Computed values

Crystal; Space group; System; Functional; Remark; Result; experiment
CdCl2-type nickel chloride; -; -4.5% biaxial strain in the (0001) plane, other dimensions held; DFT-r2SCAN; -; largest atomic spin magnetic moment 1.535 μB; unstrained NiCl2 (R-3m): ordered moment = 2.11 μB (for Ni)
cadmium chloride (CdCl2); R-3m; -; PBE+D2; -; computed electronic band gap 3.40 eV; band gap = 6.4 eV (single crystal, near-normal-incidence reflectance)
Sn2LaKSe6; P4/mmm; -; WC; doubtful: it includes the strain energy of another functional's geometry; formation energy -0.83 eV per atom; -
PtCoNiSi6; Imm2; -; MACE-MPA-0 (machine-learned potential); -; formation energy -0.42 eV per atom; -
ordered Ge0.9Si0.1; Imm2; -; DFT-PBE; -; mean atomic volume 23.6 Å^3/atom; -
GaYN2; R-3m; -; DFT-PBE; -; "theoretical density 6.346 g/cm³; average nearest-neighbor distance ⟨d_NN⟩ 2.276 Å; cell parameter a 3.313 Å; lattice constant c 15.42 Å; mean distance d_avg of the 6 nearest atoms from the Y site 2.366 Å"; -
Hg2La; P6/mmm; -1% biaxial strain in the (0001) plane; PET-OMat-S (machine-learned potential); without LO-TO splitting; ω_max(Γ) 114 cm⁻¹; -
vanadium nitride (VN); Fm-3m; on the lattice of NbN; RPBE; -; net magnetization 0.70 μB per atom; -
ZnMn2S3; C2/m; Immm order; vdW-DF2; not the ground state; "density of states within about 0.4 eV of the Fermi energy 0.525 states/eV per atom; degree of spin polarisation around E_F -18.64 %; largest atomic spin magnetic moment 4.130 μB"; -
GeSc2Se2Te2; R3m; -; rev-vdW-DF2; -; formation energy -1.08 eV per atom; -
ordered CdS0.5Se0.5; R-3m; -; DFT-r2SCAN; doubtful: it includes the strain energy of another functional's geometry; formation energy -0.67 eV per atom; -
MoReTe4; P-6m2; -; rVV10; -; "density of states within about 0.2 eV of the Fermi energy 0.581 states/eV per atom; degree of spin polarisation around E_F 21.94 %; largest atomic spin magnetic moment 0.403 μB"; -